Simulation summary

rutile-type CrO2 by r2SCAN+U → bulk modulus 244 GPa; vs measured: bulk modulus = 235 GPa (powder, high-pressure X-ray diffraction)
orthorhombic Tl5Tm2Bi3Te10 in Cmcm by r2SCAN+rVV10 → bulk modulus 36 GPa
tetragonal TiMoC2 in I4_1/amd by r2SCAN → bulk modulus 312 GPa
RbNaV2O6 in P-4 by r2SCAN → bulk modulus 20 GPa
beta-RuP4 in P-1 by PBE → bulk modulus 147 GPa
SiN in Cmc21 by PBE → bulk modulus 164 GPa
orthorhombic V3MoIr2B4 in Pmm2 by r2SCAN → bulk modulus 302 GPa
monoclinic TlMn2CrO6 in Cm by r2SCAN+rVV10 → bulk modulus 73 GPa
rhombohedral LiCrTi2O6 in R3 by r2SCAN → bulk modulus 161 GPa
tetragonal HfSiS in P4/nmm, no spin by r2SCAN → bulk modulus 140 GPa
monoclinic Ni4ZnP3 in Pm by r2SCAN → bulk modulus 153 GPa
hexagonal TiCrGe in P-62m, no spin by r2SCAN → bulk modulus 178 GPa
Fr2CuIr(CN)6 in Fm-3m by r2SCAN+rVV10 → bulk modulus 49 GPa
tetragonal Nb2WAu2 in P4/nmm by r2SCAN → bulk modulus 199 GPa
trigonal Rb3ScV2O8 in P-3m1 by r2SCAN+rVV10 → bulk modulus 60 GPa
tetragonal Pb2BrClF2 in P4/nmm, no spin by r2SCAN → bulk modulus 42 GPa
cubic TbPd4In3 in Im-3m by PBE → bulk modulus 105 GPa
tetragonal Lu4Zr4O3 in I4/mmm, no spin by r2SCAN → bulk modulus 112 GPa
tetragonal Sc2CuSi2 in P4/mbm by r2SCAN → bulk modulus 110 GPa
orthorhombic YAlSi in Cmcm by r2SCAN → bulk modulus 94 GPa
rhombohedral LiCu3Br3Cl in R3m by r2SCAN+rVV10 → bulk modulus 43 GPa
Heusler YAg2In by PBE → bulk modulus 76 GPa
orthorhombic WNiB in Pnma by PBE → bulk modulus 314 GPa
trigonal ordered CaGa1.5Al0.5 in P3m1 by r2SCAN → bulk modulus 55 GPa
hexagonal LuC8 in P6/mmm by r2SCAN → bulk modulus 201 GPa
perovskite CaZrS3 by r2SCAN → bulk modulus 75 GPa
monoclinic SrTiGeO5 in C2/c by r2SCAN → bulk modulus 127 GPa
Lu3InS6 in Fdd2 by r2SCAN → bulk modulus 53 GPa
orthorhombic PrNiGe in Pnma by PBE → bulk modulus 76 GPa
monoclinic La2Lu2IrAu3 in Pm by r2SCAN → bulk modulus 87 GPa
cubic ThRu3C in Pm-3m, no spin by r2SCAN → bulk modulus 236 GPa
ScAuIn in P-62m, no spin by r2SCAN → bulk modulus 104 GPa